DFT results

Task: estimate the PET-OMat-S (machine-learned potential) result for Al3Pt [R-3m, rhombohedral].
Answer: volume 16.0 Å³/atom

Q: What does PBE+D3(BJ) give for a two-dimensional structure of S4Se2Sn3 (in-plane uniaxial ε = +1.5%, ⊥ shortest lattice translation)?
A: The electron affinity is 5.19 eV.

Q: What does HSE06 give for BiGe2SbSe5 [R3m, rhombohedral] (biaxially strained by +1% in the (0001) plane) (remark: doubtful: the gap is so narrow that the bands may be crossed or inverted)?
A: The calculated band gap is 0.12 eV.

Q: What does PBEsol give for Al4BiSb3 [Cm, monoclinic] (same cell size and shape as Ga4Sb3Bi)?
A: The mean distance to the nearest neighbour is 2.658 Å and the mean distance from the Al site to its 4 nearest neighbours is 2.669 Å.

Task: estimate the PET-OMat-S (machine-learned potential) result for BeP2SSc2 [P-6m2, hexagonal].
Answer: volume 21.3 Å³/atom

Task: estimate the PBE result for CO6Si2 [C2, monoclinic].
Answer: bulk modulus 81 GPa

Task: estimate the optB88-vdW result for AgAuLiSn [F-43m, cubic] (remark: doubtful).
Answer: mean Fermi velocity 11.25 10⁵ m/s

Task: estimate the HSE06 result for Pb2SSe [P4/mmm, tetragonal].
Answer: calculated band gap 0.81 eV
Experimentally, PbS0.5Se0.5 (alloy, Fm-3m) has a band gap of 0.33 eV (300 K).

Q: What does r2SCAN give for rhombohedral BaO3Ti (remark: doubtful: it includes the strain energy of another functional's geometry)?
A: The energy relative to the P4mm structure is -0.79 meV/atom.

Q: What does r2SCAN give for Ag2Br6Se [Fm-3m, cubic]?
A: The energy of formation is -0.16 eV/atom.

Q: What does PBEsol give for C2HfSi [P3m1, trigonal]?
A: The density is 7.385 g/cm³, the mean distance to the nearest neighbour is 1.971 Å, the lattice constant a is 3.313 Å, the lattice constant c is 21.82 Å and the mean distance from the Hf site to its 4 nearest neighbours is 2.110 Å.

Q: What does PBEsol give for SnGeTe2 [R-3m] (+2% uniaxial strain along [11-20])?
A: The lattice constant c is 21.02 Å, the density is 6.490 g/cm³, the mean distance to the nearest neighbour is 3.012 Å, the shortest distance from Sn to its first shell of neighbours is 3.125 Å, the longest distance from Sn to its first shell of neighbours is 3.136 Å and the mean transverse strain is -0.602 %.

Task: estimate the MACE-MPA-0 (machine-learned potential) result for CuO6Sr2W [Fm-3m, cubic] (P = 2 GPa).
Answer: volume 12.7 Å³/atom
In experiments on CuO6Sr2W (I4/m) at ambient pressure, the volume is 12.40 Å³/atom (diffraction).

Q: What does PBE give for Co [Fm-3m, cubic]?
A: The net moment is 1.73 μB/atom.
Measurements on it find a saturation moment per atom of 1.7 μB (fcc, approximate value).

Task: estimate the MACE-MPA-0 (machine-learned potential) result for NbO6Sr2Zr [P4/mmm, tetragonal] (starting from the P4/mmm structure).
Answer: volume 14.2 Å³/atom

Q: What does PBE give for HgPb3S2Te2 [P4/mmm, tetragonal]?
A: The energy of formation is -0.29 eV/atom.

Task: estimate the B3PW91 result for AsIn (biaxially strained by +1.2% in the (111) plane) (remark: doubtful: the step to a band edge, which was taken from another method's bands, may not hold here).
Answer: calculated band gap 0.41 eV
In the lab, unstrained AsIn (F-43m) shows a band gap of 0.35 eV (300 K).

Task: estimate the PBE result for α-Ga2O3 (biaxially strained by +1% in the (0001) plane).
Answer: strain normal to the (0001) plane -0.695 %

Task: estimate the PBEsol result for VGe3 [Pm-3n].
Answer: energy of formation 0.14 eV/atom

Q: What does PBEsol give for ScAgSTe [Pmm2]?
A: The density is 5.843 g/cm³, the mean distance to the nearest neighbour is 2.549 Å, the lattice constant a is 4.180 Å, the lattice constant b is 4.758 Å, the lattice constant c is 4.466 Å and the mean distance from the Ag site to its 2 nearest neighbours is 2.505 Å.

Task: estimate the LDA result for Ge4S2SeTe [Pm, monoclinic] (biaxially strained by +1% in the (001) plane).
Answer: volume 21.6 Å³/atom

Task: estimate the PBE result for a two-dimensional structure of SSe3SnTi (uniaxially strained by +2% along a shortest lattice vector).
Answer: lattice constant a 3.714 Å, lattice constant b 6.554 Å, mean distance to the nearest neighbour 2.545 Å, height between the outermost atoms 3.105 Å, shortest distance from Sn to its first shell of neighbours 2.649 Å and longest distance from Sn to its first shell of neighbours 2.842 Å

Q: What does MS2 give for RuCo2NiSi8 [C2/m]?
A: The volume is 13.2 Å³/atom.

Task: estimate the PBE+D3(BJ) result for AsIW [P-6m2, hexagonal] (P = 4 GPa).
Answer: density of states at the Fermi level 0.719 states/eV per atom

Task: estimate the MACE-MPA-0 (machine-learned potential) result for AsBiGaIn [Cm, monoclinic] (remark: without LO-TO splitting).
Answer: top optical phonon 209 cm-1

Q: What does PBE give for Cu5Zn8 [I-43m, cubic]?
A: The volume is 13.5 Å³/atom.
When it is measured, the volume is 13.46 Å³/atom (diffraction).

Q: What does PBE+U give for CrLiO4Pd2 [Pmmn, orthorhombic]?
A: The energy of formation is -1.40 eV/atom.

Q: What does PBEsol give for Cl3Ge2Mg2N3 [R3, rhombohedral] (biaxially strained by +1.2% in the (10-10) plane) (remark: doubtful)?
A: The hole mass (harmonic mean over directions) is 0.884 m_e.

Task: estimate the PBEsol result for HfO4V [Pc, monoclinic] (spin-polarized, FM).
Answer: density of states within about 0.4 eV of the Fermi level 0.348 states/eV per atom, spin polarisation near the Fermi level 97.24 % and largest spin moment on one atom 0.752 μB

Q: What does PET-OMat-S (machine-learned potential) give for AsBiNb2S4 [P-3m1, trigonal]?
A: The volume is 20.9 Å³/atom.

Task: estimate the PBEsol result for Cd5S6Zn [P3m1, trigonal] (biaxially strained by -0.5% in the (0001) plane) (remark: doubtful).
Answer: static permittivity 9.5

Task: estimate the PBE result for Au3Ba2Bi3O8 [R32, rhombohedral].
Answer: lattice constant a 9.220 Å, lattice constant c 11.34 Å, density 9.669 g/cm³ and mean distance to the nearest neighbour 2.338 Å